Computed values

Q: What does r2SCAN+D3(BJ) give for Al3B5N8 (Amm2) (at 2 GPa)?
A: The volume is 10 Å³/atom.

Task: estimate the GGA-PBEsol result for orthorhombic Al4PAs3 (Amm2) (-2.4% biaxial strain in the (001) plane, other dimensions held).
Answer: mean distance to the nearest neighbour 2.381 Å, shortest distance from Al to its first shell of neighbours 2.355 Å and longest distance from Al to its first shell of neighbours 2.425 Å

Q: What does GGA-PBE give for a two-dimensional (2D) nanosheet of MoS3 (+1.5% uniaxial strain along a shortest lattice vector, other dimensions held) (remark: doubtful: the cell may not be fully relaxed)?
A: The height between the outermost atoms is 6.962 Å.

Task: estimate the GGA-PBEsol result for orthorhombic ZrTiO4 (Cmmm) (-0.8% biaxial strain in the (100) plane).
Answer: energy relative to the unstrained cell 2.677 meV/atom and mean in-plane stress, positive in tension -4.356 GPa

Q: What does LDA give for RuFe3C4 (R3) (remark: doubtful: the gap is so narrow that the bands may be inverted)?
A: The mean electron mass is 1.26 m_e.

Q: What does EAM (force field) give for monoclinic W3Mo2 (C2/m) (+1.6% biaxial strain in the (001) plane)?
A: The volume is 16 Å³/atom.

Q: What does PBE+U give for trigonal Rb3V3O8 (P-3m1)?
A: The lattice constant a is 5.834 Å and the lattice constant c is 7.938 Å.

Q: What does SevenNet-l3i5 (machine-learned potential) give for orthorhombic TiNbGa2 (Pmmm) (-1.5% biaxial strain in the (001) plane) (remark: without LO-TO splitting)?
A: The top optical phonon is 272 cm-1.

Q: What does GGA-PBEsol give for tetragonal MnSe (I-4m2)?
A: The net moment is 0.0 μB/atom.

Q: What does LDA give for trigonal Ti2SSe3 (P3m1) (remark: doubtful: it includes the strain energy of another functional's geometry)?
A: The energy of formation is -1.1 eV/atom.

Task: estimate the rSCAN result for A-type Lu2O3 (P-3m1).
Answer: calculated smallest direct gap 4.567 eV
As measured, Lu2O3 (Ia-3) has a band gap of 5.5 eV (optical edge).

Task: estimate the PET-MAD-S 1.6 (machine-learned potential) result for trigonal InAlN2 (P3m1) (+1% uniaxial strain along [0001]).
Answer: energy relative to the unstrained cell 1.177 meV/atom and uniaxial stress, positive in tension 2.908 GPa

Q: What does MACE-MPA-0 (machine-learned potential) give for tetragonal MnNi6Al (P4/mmm)?
A: The energy of formation is -0.3 eV/atom.

Q: What does HSE give for monoclinic Pb3As2O8 (C2)?
A: The calculated band gap is 4.7 eV.

Q: What does GGA-PBE give for Al3PAs2 (I-4m2) (remark: without LO-TO splitting)?
A: The top optical phonon is 416 cm-1.

Q: What does WC give for monoclinic CuCdS2 (C2/m)?
A: The volume is 18 Å³/atom.

Q: What does GGA-PBEsol give for Sc2B3N5 (C2) (remark: doubtful)?
A: The hole mass (harmonic mean over directions) is 0.977 m_e.

Task: estimate the GGA-PBEsol result for trigonal SnSi4C5 (P3m1) (-0.75% biaxial strain in the (0001) plane).
Answer: lattice constant a 3.152 Å, lattice constant c 13.08 Å, density 4.295 g/cm³, mean distance to the nearest neighbour 1.898 Å, shortest distance from Si to its first shell of neighbours 1.841 Å and longest distance from Si to its first shell of neighbours 1.922 Å

Task: estimate the GGA-PBE result for orthorhombic MgZn2O3 (Cmc21).
Answer: longest distance from O to its first shell of neighbours 2.018 Å

Task: estimate the GGA-PBEsol result for hexagonal Mg14AgSb (P-6m2) (-2% uniaxial strain along [0001]).
Answer: calculated band gap 0.0 eV

Task: estimate the GGA-PBEsol result for trigonal InGaAs2 (P3m1) (-1.5% biaxial strain in the (0001) plane).
Answer: lowest optical phonon at the zone centre (negative if imaginary) 41.80 cm⁻¹

Q: What does GGA-PBEsol give for hexagonal HfWN2 (P-6) (+2.25% biaxial strain in the (0001) plane)?
A: The volume is 12 Å³/atom.

Q: What does AM05 give for rhombohedral CoNi3Ge4 (R3) (on the lattice of CoNi3Si4)?
A: The calculated band gap is 0.0 eV.

Q: What does GGA-PBE give for BaPbSr2Hf4O12 (I4/mmm) (+1% biaxial strain in the (001) plane, other dimensions held)?
A: The energy relative to the unstrained cell is 3.178 meV/atom and the mean in-plane stress, positive in tension is 3.809 GPa.

Task: estimate the Stillinger-Weber (force field) result for orthorhombic HgZn3Se2Te2 (Pmm2) (+1% uniaxial strain along [100]).
Answer: lowest optical phonon at the zone centre (negative if imaginary) 52.11 cm⁻¹

Q: What does r²SCAN give for triclinic Co2Zn3O5 (P-1)?
A: The largest spin moment on one atom is 2.640 μB.

Q: What does GGA-PBEsol give for trigonal AuPdSn2 (P-3m1)?
A: The calculated band gap is 0.0 eV.

Task: estimate the GGA-PBE result for K4Mg2Ni6Au (R-3m).
Answer: volume 22 Å³/atom

Task: estimate the GGA-PBE result for PbNi3SnS2 (R-3m) (+2.4% biaxial strain in the (0001) plane, other dimensions held).
Answer: mean distance to the nearest neighbour 2.377 Å, shortest distance from Sn to its first shell of neighbours 2.829 Å and longest distance from Sn to its first shell of neighbours 2.829 Å

Task: estimate the rVV10 result for orthorhombic AlB2N3 (Fmm2).
Answer: volume 10 Å³/atom

Task: estimate the vdW-DF result for tetragonal Mo4CoPtNi2 (P4/mmm).
Answer: net moment 0.1 μB/atom

Q: What does PET-OMat-S (machine-learned potential) give for hexagonal SrAuAs (P63/mmc) (-1.5% biaxial strain in the (10-10) plane) (remark: without LO-TO splitting)?
A: The top optical phonon is 156 cm-1.